First-principles data

| Crystal | Space group | Case | Theory | Remark | Result | measured |
|---|---|---|---|---|---|---|
| CuBiSe$_{2}$ | Pnma, no. 62 | - | optB86b-vdW | - | computed largest gap near E$_{F}$ 0.399 eV; computed HOMO-LUMO gap 0.399 eV | - |
| CrHg$_{5}$O$_{6}$ | C2/c, no. 15 | $\mathrm{Ag_{Hg}}$ center (site 1 of 3), substituted fraction x = 1/10 | HSE06 hybrid DFT | - | computed largest gap near E$_{F}$ 1.497 eV; computed HOMO-LUMO gap 1.497 eV; total magnetic moment per cell 1 μB; highest spin moment of any atom 0.468 μB | - |
| In$_{4}$Ga$_{3}$AlAs$_{8}$ | Pm, no. 6 | - | HSE06 hybrid DFT | - | computed largest gap near E$_{F}$ 0.825 eV; computed HOMO-LUMO gap 0.825 eV | - |
| Ga2TeS | - | sheet | TM | - | computed largest gap near E$_{F}$ 1.180 eV; computed HOMO-LUMO gap 1.180 eV | - |
| Sr$_{8}$Ta$_{4}$PN$_{11}$ | C2, no. 5 | - | HSE06 hybrid DFT | - | computed largest gap near E$_{F}$ 3.014 eV; computed HOMO-LUMO gap 3.014 eV | - |
| YSc$_{2}$InN$_{4}$ | Pmmm, no. 47 | - | optB88-vdW | - | computed largest gap near E$_{F}$ 0.724 eV; computed HOMO-LUMO gap 0.724 eV | - |
| rhombohedral BiFeO$_{3}$ | - | $\mathrm{Hf_{Bi}}$ center, substituted fraction x = 1/6 | HSE06 hybrid DFT | - | computed largest gap near E$_{F}$ 1.489 eV; computed HOMO-LUMO gap 1.131 eV; total magnetic moment per cell 1 μB; highest spin moment of any atom 4.076 μB | - |
| α-Ge | - | $\mathrm{Bi_{Ge}}$ center, substituted fraction x = 1/32 | HSE06 hybrid DFT | - | computed largest gap near E$_{F}$ 0.361 eV; computed HOMO-LUMO gap 0.000 eV | - |
| Sr$_{2}$B$_{2}$S$_{5}$ | P1, no. 1 | $\mathrm{Ba_{Sr}}$ center (8-fold site), substituted fraction x = 1/8 | HSE06 hybrid DFT | - | computed largest gap near E$_{F}$ 3.680 eV; computed HOMO-LUMO gap 3.680 eV | - |
| CaV$_{2}$O$_{5}$ | Pmmn, no. 59 | $\mathrm{Nb_{V}}$ center, 12.5% Nb doping | SOGGA | not the ground state; doubtful: the moment doesn't fit the electron count, so bands are partly filled on this k-mesh | computed largest gap near E$_{F}$ 1.970 eV; computed HOMO-LUMO gap 0.000 eV | - |
| Hf$_{5}$S$_{5}$Se$_{3}$Te$_{2}$ | Cm, no. 8 | neutral $\mathrm{Te_{Se}}$ center (site 3 of 3), 30-atom simulation cell | r²SCAN+D3(BJ) | - | computed largest gap near E$_{F}$ 0.250 eV; computed HOMO-LUMO gap 0.250 eV | - |
| InGa$_{2}$P$_{3}$ | P2, no. 3 | neutral $\mathrm{P_{In}}$ center, 24-atom simulation cell | HSE06 hybrid DFT | - | computed largest gap near E$_{F}$ 0.418 eV; computed HOMO-LUMO gap 0.000 eV | - |
| monoclinic ZnWO$_{4}$ | - | - | CAM-B3LYP | - | computed largest gap near E$_{F}$ 7.645 eV; computed HOMO-LUMO gap 7.645 eV | - |
| Li2AgMnCl6 | P1 | neutral Li vacancy (site 2 of 2), 30-atom cell | HSE12 | - | computed largest gap near E$_{F}$ 1.796 eV; computed HOMO-LUMO gap 0.655 eV; total magnetic moment per cell 11 μB; highest spin moment of any atom 3.934 μB | - |
| pyrochlore Tl$_{2}$Pt$_{2}$O$_{7}$ | - | - | DD-RSH-CAM | - | computed largest gap near E$_{F}$ 2.232 eV; computed HOMO-LUMO gap 2.232 eV | - |
| CuGaBr$_{4}$ | I$\bar{4}$, no. 82 | - | HSE06 hybrid DFT | - | computed largest gap near E$_{F}$ 3.501 eV; computed HOMO-LUMO gap 3.501 eV | - |
| KCr5S8 | C2/m | - | HSE06 hybrid DFT | not the ground state | computed largest gap near E$_{F}$ 1.730 eV; computed HOMO-LUMO gap 1.730 eV; highest spin moment of any atom 2.983 μB | - |
| Ga$_{2}$Al$_{3}$BAs$_{6}$ | Pm, no. 6 | - | mBJ | - | computed largest gap near E$_{F}$ 1.195 eV; computed HOMO-LUMO gap 1.195 eV | - |
| ZnGa$_{4}$GeN$_{6}$ | Cm, no. 8 | $\mathrm{Sn_{Ga}}$ center (site 1 of 2), substituted fraction x = 1/12 | HSE06 hybrid DFT | - | computed largest gap near E$_{F}$ 2.091 eV; computed HOMO-LUMO gap 0.000 eV | - |
| MgZnGa2Al2O8 | Imm2 | neutral Ga-on-Al antisite, 28-atom cell | LAK | - | computed largest gap near E$_{F}$ 4.426 eV; computed HOMO-LUMO gap 4.426 eV | - |
| Bi$_{2}$InSe$_{4}$I | C2/m, no. 12 | neutral $\mathrm{In_{Bi}}$ center, 24-atom simulation cell | GW (G₀W₀@HSE06) | - | computed largest gap near E$_{F}$ 1.817 eV; computed HOMO-LUMO gap 1.817 eV | - |
| Ag2AsOF5 | Imm2 | N substituting for O, 1 in 4 | r2SCAN meta-GGA | - | computed largest gap near E$_{F}$ 1.421 eV; computed HOMO-LUMO gap 1.421 eV | - |
| AgSe2NbO7 | Cmcm | - | HSE06+D3(BJ) | - | computed largest gap near E$_{F}$ 3.081 eV; computed HOMO-LUMO gap 3.081 eV | band gap = 3.12 eV (powder, 295 K, diffuse reflectance) |
| thortveitite-type Sc2Ge2O7 | C2/m | Pd substituting for Ge, 1 in 6 | HSE06 hybrid DFT | - | computed largest gap near E$_{F}$ 2.115 eV; computed HOMO-LUMO gap 2.115 eV | - |
| Mg$_{3}$Zn$_{3}$Se$_{4}$Te$_{2}$ | P3m1, no. 156 | $\mathrm{Sb_{Te}}$ center (site 1 of 2), substituted fraction x = 1/6 | HSE06 hybrid DFT | doubtful: the cells may be in different spin or electronic states, so their differences needn't come from the stated change | computed largest gap near E$_{F}$ 1.249 eV; total magnetic moment per cell 0.000 μB; highest spin moment of any atom 0.000 μB | - |
| Y$_{4}$Sc$_{2}$O$_{9}$ | C2/m, no. 12 | neutral $\mathrm{V_{O}}$ center (next to 3 Sc and 1 Y), 30-atom simulation cell | DD-r²SCANH | - | computed largest gap near E$_{F}$ 3.234 eV; computed HOMO-LUMO gap 2.953 eV | - |
| Rb4KF5 | Immm, #71 | neutral antisite potassium on the rubidium sublattice (site 2 of 2), supercell of 30 atoms | HSE06 hybrid DFT | - | computed largest gap near E$_{F}$ 7.579 eV; computed HOMO-LUMO gap 7.579 eV | - |
| Cs2LiCoC6N6 | Fm-3m | - | HSE06 hybrid DFT | - | computed largest gap near E$_{F}$ 6.752 eV; computed HOMO-LUMO gap 6.752 eV | - |
| LaOH | R$\bar{3}$m, no. 166 | - | AM05 | - | computed largest gap near E$_{F}$ 2.930 eV; computed HOMO-LUMO gap 2.930 eV | - |
| orthorhombic BeSiN2 | Pna21 | - | evGW0@r²SCAN | - | computed largest gap near E$_{F}$ 6.884 eV; computed HOMO-LUMO gap 6.884 eV | - |
| BaMnWO$_{6}$ | P312, no. 149 | neutral $\mathrm{Ba_{i}}$ center, 27-atom simulation cell | HSE06 hybrid DFT | - | computed largest gap near E$_{F}$ 2.863 eV; computed HOMO-LUMO gap 2.863 eV; total magnetic moment per cell 11 μB; highest spin moment of any atom 4.328 μB | - |
| monoclinic Ag$_{2}$CO$_{3}$ | - | - | HSE06 hybrid DFT | - | computed largest gap near E$_{F}$ 1.899 eV; computed HOMO-LUMO gap 1.899 eV | band gap = 2.5 eV (monoclinic) |